First-principles data

Within HSE, orthorhombic NbPt2 (#71) (biaxially strained by +1.6% in the (001) plane) is found to have a volume of 15.9 Å³ per atom. Measurements on unstrained NbPt2 (Immm) find a volume of 15.60 Å³/atom (diffraction). FePdPt2 (P4/mmm) was studied in N12 (remark: doubtful), where its mean Fermi velocity equals 2.659 10⁵ m/s and its spin polarisation near the Fermi level equals -51.59 %. Within SevenNet-0 (machine-learned potential), hexagonal LuTaP2 (#194) (remark: without LO-TO splitting) is found to have a highest zone-center phonon of 301 cm⁻¹. tetragonal Y2LaCu (#99) was studied in HSE, where its density of states within about 0.2 eV of the Fermi level equals 1.178 states/eV per atom and its mean Fermi velocity equals 2.697 10⁵ m/s. Within HISS+SOC, tetragonal CaAuAgGe2 (#119) (lattice parameters set to CaAuCuGe2 values) is found to have a density of states within about 0.2 eV of the Fermi level of 0.233 states/eV per atom. Within r2SCAN+rVV10, orthorhombic Ru3PtAl4 (#47) (lattice parameters set to Ru3NiAl4 values) is found to have a density of states within about 0.2 eV of the Fermi level of 0.476 states/eV per atom. hexagonal V4AuCuC2 (#187) was studied in PET-MAD-S 1.6 (machine-learned potential), where its formation energy equals -0.37 eV per atom. Within QSGW, monoclinic CdSnO3 (#11) is found to have a calculated band gap of 3.52 eV. When CdSnO3 (perovskite) is measured, the band gap is 3.0 eV. Within GGA-PBEsol, tetragonal ZrPt2Ag (#139) is found to have a volume of 16.4 Å³ per atom. tetragonal Zr8Sn3Ge (#89) was studied in PET-OMat-S (machine-learned potential), where its bulk modulus equals 107 GPa. hexagonal La2GaZn2Ge (#187) was studied in PET-OMat-S (machine-learned potential), where its shear modulus (Hill average) equals 33.23 GPa, its Young's modulus (Hill average) equals 84.51 GPa, its elastic constant C11 equals 116.7 GPa, its elastic constant C12 equals 42.31 GPa, its elastic constant C13 equals 46.71 GPa and its elastic constant C33 equals 68.15 GPa. Ga2AlSb2As (Imm2) was studied in SevenNet-0 (machine-learned potential), where its lowest optical phonon at the zone centre (negative if imaginary) equals 57.91 cm⁻¹.